DFT results

At the DFT (PBEsol) level, ordered In0.4Ga0.6As0.6Sb0.4 in R3m shows a ΔHf of -0.15 eV/atom. According to WC, BaCaBiF in P4/nmm has a calculated band gap of 0.94 eV. At the hybrid DFT (HSE06) level, ordered BeCd0.5Hg0.5S2 in I-4 shows a V/N of 19.0 Å3/atom. According to hybrid DFT (HSE06), alpha-Ti in P6_3/mmc (uniaxially strained by -0.5% along [11-20]) has a V/N of 17.2 Å3/atom. When unstrained Ti (P63/mmc) is measured, the volume is 17.66 Å³/atom (diffraction). At the PET-MAD-S 1.6 (machine-learned potential) level, Pt7In intermetallic in Fm-3m shows a lowest zone-center optical phonon frequency (negative if imaginary) of 73.16 cm-1. According to PBEsol on HSE06 bands + spin-orbit coupling, ordered Sc0.5In0.5N in R3m has a μh in the basal plane at 300 K of 39.33 cm²/(V s), a mobility of holes in the c direction at 300 K of 5.130 cm²/(V s), a μh along the stress axis at 300 K of 5.130 cm²/(V s) and an average hole mobility perpendicular to the stress at 300 K of 39.33 cm²/(V s). According to MACE-MPA-0 (machine-learned potential), MgCuPdZn intermetallic in F-43m has a bulk modulus of 93 GPa. According to PET-MAD-S 1.6 (machine-learned potential), ordered CsSr0.5Ca0.5H3 in Fm-3m has a ΔHf of -0.47 eV/atom. At the PET-MAD-S 1.6 (machine-learned potential) level, the barium magnesium fluoride BaMgF2 in R-3m shows a bulk modulus of 49 GPa. According to PET-OMat-S (machine-learned potential), Hf2VAu in P4/mmm (remark: without LO-TO splitting) has a maximum zone-center phonon frequency (no LO-TO splitting) of 221 cm-1. At the DFT (r2SCAN) level, ordered Ga2.5Al0.5N2As in P3m1 shows a V/N of 15.2 Å3/atom. According to DFT (PBEsol), Sr2Mg2PdPtSi4 in C222 has an electronic DOS in a window of about ±0.2 eV centered on the Fermi energy of 0.323 states/eV per atom. According to DFT (r2SCAN), the cesium bromide CsBr in R3m has a bulk modulus of 12 GPa. As measured, CsBr (phase not stated) has a bulk modulus of 15.8 GPa (298 K, adiabatic, from single-crystal elastic constants, ultrasonic). At the DFT (PBEsol) level, Pt5InGa intermetallic in P4/mmm shows a lowest zone-center optical phonon frequency (negative if imaginary) of 63.09 cm-1, a c-axis electron-phonon resistivity at 300 K of 24.73 μΩ cm, an electron-phonon coupling strength λ of 0.476 and an electronic mean free path at T = 300 K of 6.012 nm. According to hybrid DFT (HSE06), the potassium scandium chloride K3ScCl6 in R-3 (uniaxially strained by +2.4% along [0001]) has a calculated band gap of 5.84 eV. According to DFT-LDA, Mg4AuCu intermetallic in I422 has an electronic DOS in a window of about ±0.2 eV centered on the Fermi energy of 0.357 states/eV per atom.